Computed values

With DFT (PBE), we obtain for In4AsP3 (space group P-43m) an average volume per atom of 27.2 Å^3/atom. Calculations on rutile NbO2 (space group P42/mnm) with DFT (PBE) yield an average volume per atom of 12.0 Å^3/atom. In experiments on NbO2 (I41/a), the volume is 11.72 Å³/atom (diffraction). With DFT-LDA, we obtain for NiPS3 (space group C2/m) (+1% equibiaxial strain in (001), other strain components zero) a largest local spin magnetic moment μ_spin of 0.968 μB. In experiments on unstrained NiPS3 (monoclinic layered honeycomb, C2/m), the ordered moment is 1.05 μB (for Ni, quoted from earlier experiment). Calculations on La2CoAlO6 (space group P4/mmm) with HSE06 hybrid DFT yield a magnetization M of 0.00 μ_B/atom. Calculations on RuPt (space group P4/mmm) (+1.6% equibiaxial strain in (001)) with DFT (PBEsol) yield an average volume per atom of 14.3 Å^3/atom. With r2SCAN meta-GGA, we obtain for Pb5C3Ge2 (space group P3m1) (4.5 GPa) a volumetric strain of -8.220 %. With PET-OMat-S (machine-learned potential), we obtain for Pb2HfZrS6 (space group Pmm2) a heat of formation of -1.03 eV per atom. Calculations on Mo2S3Te (space group P-6m2) (-2% biaxial strain in the (0001) plane) with MACE-MPA-0+D3(BJ) (machine-learned potential) yield an average volume per atom of 18.5 Å^3/atom. Calculations on Ga2PSb (space group R3m) with DFT (PBE) yield an average volume per atom of 25.3 Å^3/atom. With DFT (PBEsol), we obtain for Hf8C5 (space group R-3m) (-2% equibiaxial strain in (0001)) an average DOS within approximately ±0.4 eV of the Fermi level of 0.414 states/eV per atom, a strain-induced change in total energy of 16.84 meV/atom and a ⟨σ∥⟩ (tension positive) of -8.893 GPa. With vdW-DF-cx, we obtain for Sr2RuSnO6 (space group P4/mmm) a magnetization M of 0.00 μ_B/atom. Calculations on a sheet of GeSSe with DFT (PBE) (remark: doubtful) yield an electron affinity of 5.66 eV. With MACE-MPA-0 (machine-learned potential), we obtain for LaMnPS (space group P4/nmm) (remark: doubtful: it relaxed to a cell whose proportions differ from the given one's by over 8%) a bulk modulus of 76 GPa. With SevenNet-0 (machine-learned potential), we obtain for GaSc2AlN4 (space group I4/mmm) (at 6 GPa) an average volume per atom of 10.2 Å^3/atom. Calculations on NbTi2MoS8 (space group P-6m2) with PBE+D3(BJ) yield a mass per unit volume of 4.147 g/cm^3, an average nearest-neighbor distance of 2.426 Å, an a-axis lattice constant of 3.262 Å, a unit-cell edge length c of 23.52 Å and a mean distance between the titanium site and the 6 closest atoms of 2.414 Å. With DFT (PBE), we obtain for TiCoNiGa (space group P4mm) a mass per unit volume of 7.580 g/cm^3, an average nearest-neighbor distance of 2.541 Å, an a-axis lattice constant of 3.030 Å, a unit-cell edge length c of 5.612 Å and a mean distance between the gallium site and the 14 closest atoms of 2.735 Å.